Formula	Space group	System	Theory	Mean atomic volume [Å³/atom]	measured
CsKS	P4₂/mmc, no. 131	-	GAM	42.3	-
Cu₂CdGeS₃Te	Cm, no. 8	-	DFT-r2SCAN	21.8	-
Cs2NaAlF6	Fm-3m	-	DFT-HSE06	16.3	Cs2NaAlF6 (R-3m): volume 16.46 Å³/atom (diffraction)
Cd₅ZnSe₂Te₄	P3m1, no. 156	-	PBEsol+U	31.1	-
CdGaAsS	R3m, no. 160	+1% biaxial strain in the (0001) plane	DFT (LDA)	23.3	-
Hf₆ZnAg₅	Cmm2, no. 35	-	DFT-r2SCAN	19.1	-
Ba₂BeN₂	I4/mmm, no. 139	-0.75% uniaxial strain along [100]	PBEsol+D3(BJ)	19.1	-
MgZn₂SSe₂	I-4m2, no. 119	+1% biaxial strain in the (100) plane	PET-OMAD-S (machine-learned potential)	22.7	-
B2 VRu	-	-	DFT (LDA)	12.8	volume 13.50 Å³/atom (diffraction)
Cd2Hg2ZnSTe4	Cm	-	MACE-MPA-0 (machine-learned potential)	33.1	-
Au₃CuAg₂	C2/m, no. 12	-	DFT-r2SCAN	16.5	-
Zr2RuSi2	Immm	+1% uniaxial strain along [001]	AM05	16.5	-
MgCdAl₄O₈	F-43m, no. 216	-	PBEsol+D4	9.9	-
scandium antimonide (ScSb)	P6₃/mmc, no. 194	at 0.5 GPa	r²SCAN+rVV10	25.7	ScSb (Fm-3m) at ambient pressure: volume 24.87 Å³/atom (diffraction)
RuIr₃	I4/mmm, no. 139	-	DFT-PBEsol	13.9	-
CsClF6	R-3	+1.6% biaxial strain in the (0001) plane	SevenNet-l3i5 (machine-learned potential)	19.2	-
Ni5SbTe2	I4/mmm	-	r²SCAN+rVV10	16.9	-
NiFe₂ZnN	P4/mmm, no. 123	-	DFT (LDA)	10.1	-
Al₄P₂AsSb	Amm2, no. 38	+1.5% biaxial strain in the (001) plane	rSCAN	23.5	-
WFeCoSi	F-43m, no. 216	-	r²SCAN+rVV10	12.0	-
Mo₃Pt₂Cu₃	P-4m2, no. 115	-	BEEF-vdW	14.6	-
BaAg2Br8	I422	+2% uniaxial strain along [110]	SOGGA	30.9	-
Zr6HfAl	P-6m2	-	DFT-HSE06	22.3	-
TiSiC2	R3m	-0.5% uniaxial strain along [0001]	WC	11.6	-